First-principles data

According to DFT (LDA), tetragonal Bi2MgPb in P4/mmm, #123 has an average DOS within approximately ±0.2 eV of the Fermi level of 0.485 states/eV per atom and a mean carrier speed at the Fermi energy of 9.794 10⁵ m/s.
According to LDA (VWN), δ2-MoN (+1% biaxial strain parallel to (0001)) has an average DOS within approximately ±0.2 eV of the Fermi level of 0.488 states/eV per atom and a mean carrier speed at the Fermi energy of 6.776 10⁵ m/s.
According to DFT (LDA), a two-dimensional (2D) nanosheet of Se8TaTiZr2 (remark: doubtful) has an average DOS within approximately ±0.2 eV of the Fermi level of 0.357 states/eV per atom.
At the DFT-PBEsol level, trigonal CuGaSSe in P3m1, #156 (+0.75% uniaxial strain parallel to [0001]) shows an average DOS within approximately ±0.2 eV of the Fermi level of 0.246 states/eV per atom, a mean carrier speed at the Fermi energy of 2.386 10⁵ m/s, a strain energy per atom of 0.394 meV per atom and a uniaxial normal stress (compression negative) of 0.852 GPa.
According to rev-vdW-DF2, SnSi3C2Ge2 in P3m1 has an average DOS within approximately ±0.2 eV of the Fermi level of 0.187 states/eV per atom.
At the LAK level, rock-salt SiC in Fm-3m shows an average DOS within approximately ±0.2 eV of the Fermi level of 0.104 states/eV per atom.
According to DFT (LDA), hexagonal Br2MoP2W in P-6m2, #187 has an average DOS within approximately ±0.2 eV of the Fermi level of 0.787 states/eV per atom.
At the r²SCAN+rVV10 level, SnReS2Se2 in P-6m2 shows an average DOS within approximately ±0.2 eV of the Fermi level of 0.436 states/eV per atom.
At the DFT (r2SCAN) level, a sheet of ScGeGaTe4 shows an average DOS within approximately ±0.2 eV of the Fermi level of 0.308 states/eV per atom.
At the DFT (r2SCAN) level, tetragonal Au2Mn in I4/mmm, #139 shows an average DOS within approximately ±0.2 eV of the Fermi level of 0.317 states/eV per atom, a mean carrier speed at the Fermi energy of 8.686 10⁵ m/s, a spin polarization ratio near the Fermi energy of -13.41 % and a max. atomic spin moment ms of 4.123 Bohr magnetons. Experiment gives Au2Mn (I4/mmm) an ordered moment of 3.5 μB (for Mn).
At the AM05 level, trigonal MoN4Nb2Ti in P-3m1, #164 (-0.5% biaxial strain parallel to (0001)) shows an average DOS within approximately ±0.2 eV of the Fermi level of 0.394 states/eV per atom.
According to DFT-PBE, L10 MnPt (at 10 GPa, starting from the P4/mmm structure) has an average DOS within approximately ±0.2 eV of the Fermi level of 0.522 states/eV per atom, a spin polarization ratio near the Fermi energy of -17.10 % and a max. atomic spin moment ms of 3.731 Bohr magnetons. As measured, MnPt (P4/mmm) at ambient pressure has an ordered moment of 4.3 μB (powder, for Mn, 295 K, neutron diffraction).
According to LDA+SOC, cubic GeSn in F-43m, #216 (remark: doubtful) has an average DOS within approximately ±0.2 eV of the Fermi level of 0.056 states/eV per atom.
At the DFT-PBEsol level, hexagonal CaPd5 in P6/mmm, #191 ((0001) biaxial strain, ε∥ = +1.6%, ε⊥ = 0) shows an average DOS within approximately ±0.2 eV of the Fermi level of 0.880 states/eV per atom, a strain energy per atom of 7.890 meV per atom and a mean biaxial stress (tension positive) of 4.312 GPa.
According to DFT-PBE, Zr2AlN in P63/mmc (+2.4% biaxial strain in the (0001) plane, other dimensions held) has an average DOS within approximately ±0.2 eV of the Fermi level of 0.403 states/eV per atom, a strain energy per atom of 19.37 meV per atom and a mean biaxial stress (tension positive) of 7.370 GPa.
According to PBE+D3(BJ), orthorhombic CaCuZn4 in Cmmm, #65 ((001) biaxial strain, ε∥ = +1.5%, ε⊥ = 0) has an average DOS within approximately ±0.2 eV of the Fermi level of 0.433 states/eV per atom.
At the AM05 level, tetragonal O6Pb2TaZr in P4/mmm, #123 shows an average DOS within approximately ±0.2 eV of the Fermi level of 0.378 states/eV per atom.
According to LDA (VWN), Ca2CdZnS4 in P4/mmm (remark: doubtful) has an average DOS within approximately ±0.2 eV of the Fermi level of 0.073 states/eV per atom.
According to DFT-PBEsol, LiWO2 in R-3m has an average DOS within approximately ±0.2 eV of the Fermi level of 0.214 states/eV per atom and a mean carrier speed at the Fermi energy of 7.489 10⁵ m/s.
At the LDA (VWN) level, TiSn2S3Se3 in P3m1 (remark: doubtful) shows an average DOS within approximately ±0.2 eV of the Fermi level of 0.115 states/eV per atom.
According to DFT (r2SCAN), fcc Ni has an average DOS within approximately ±0.2 eV of the Fermi level of 1.209 states/eV per atom, a mean carrier speed at the Fermi energy of 3.620 10⁵ m/s, a spin polarization ratio near the Fermi energy of -76.68 % and a max. atomic spin moment ms of 0.818 Bohr magnetons. In the lab, Ni (Fm-3m) shows an ordered moment of 0.62 μB (for Ni, neutron scattering).
At the rSCAN level, trigonal Ag2AlAsCo2 in P3m1, #156 (+4.5% uniaxial strain parallel to [0001]) shows an average DOS within approximately ±0.2 eV of the Fermi level of 0.580 states/eV per atom, a spin polarization ratio near the Fermi energy of -36.68 % and a max. atomic spin moment ms of 1.434 Bohr magnetons.
According to DFT-PBEsol, Hg3Zn in Pm-3m has an average DOS within approximately ±0.2 eV of the Fermi level of 0.329 states/eV per atom and a mean carrier speed at the Fermi energy of 12.46 10⁵ m/s.
According to PW91, rutile MoO2 in P42/mnm, #136 (remark: doubtful) has an average DOS within approximately ±0.2 eV of the Fermi level of 0.503 states/eV per atom and a spin polarization ratio near the Fermi energy of 32.68 %.